Calculated properties

crystal	symmetry	case	theory	result	experiment
AgAu2TaTe4	P-42m	-	HSE06 with spin-orbit coupling	offset of the lowest direct bandgap above the fundamental bandgap (HSE06 hybrid functional with spin–orbit interaction) 0.44 eV; HSE06 energy gap without minus with spin-orbit interaction 0.13 eV	-
YRh2Si2	I4/mmm	neutral vacancy on the yttrium sublattice, yttrium-rich environment	r2SCAN	defect formation energy 4.3 eV	-
CaLaGaHfO6(11-2)	Pc	-	r2SCAN	specific surface energy 1.4 J/m2	-
full-Heusler Pd2MnSb	-	-	r2SCAN	maximum local moment m_max 4.27 μB; saturation magnetisation μ_0M_s 0.79 T; Fermi-level spin polarization magnitude 9 %; energy gain of the FM state over the most stable alternative spin configuration 25 meV per magnetic atom	ordered moment = 4.4 μB (for Mn, magnetic and neutron diffraction study), saturation moment per atom = 1.1 μB (powder)
Lu2Hf2O7 (lutetium hafnate)	C2/m	-	HSE06	magnetic moment 0.0 μ_B/atom	-
BaAc9ON8H	P4/mmm	-	r²SCAN+rVV10	mean atomic volume 21 Å³/atom	-
Mg4ZnS5	I4/m	-	r²SCAN+rVV10	mean atomic volume 17 Å³/atom	-
Bi2(SO4)2(S2O3)	Cc	-	r2SCAN	elastic shear modulus 28 GPa; elastic modulus (E) 70 GPa	-
KLaO	P4/nmm	-	r2SCAN	average surface energy of the equilibrium crystal shape 0.25 J/m2; Wulff area ratio A_{hkl}/A_total for the dominant form 49 %; equilibrium morphology flatness 2.69; elongation of the equilibrium crystal shape 1; formation energy of a 5 nm nanoparticle -1.904 eV per atom	-
CsGeBr3	P212121	(101) surface	r²SCAN+rVV10	electron affinity χ from a semilocal functional 2.62 eV; ionization energy (IE) calculated with a semilocal XC functional 5.76 eV	-
Ni6IrZn3Ga2(001)	P1	spin-unpolarized	r2SCAN	specific surface energy 1.6 J/m2	-
RbLiSc2O4	P6_3/mmc	-	HSE06	calculated band gap 5.2 eV	-
Cs6InGaNb8W8O48	P1	gap: HSE06, wavelength: 589, thickness: 500	an independent-particle absorption spectrum (r²SCAN+U, shifted to HSE06's gap)	calculated optical absorption edge minus bandgap 0.07 eV; n at 589 nm 2.28; optical anisotropy Δn (589 nm) 0.063	-
PtTl2(100)	I4/mcm	-	r²SCAN+rVV10	specific surface energy 0.6 J/m2	-
Sc15Hf11N27	P3m1	-	r²SCAN+rVV10	mean atomic volume 11 Å³/atom	-
Eu2B2O5	P2_1/c	-	r2SCAN	maximum local moment m_max 6.73 μB; saturation magnetisation μ_0M_s 1.35 T; energy gain of the FM state over the most stable alternative spin configuration 1 meV per magnetic atom	-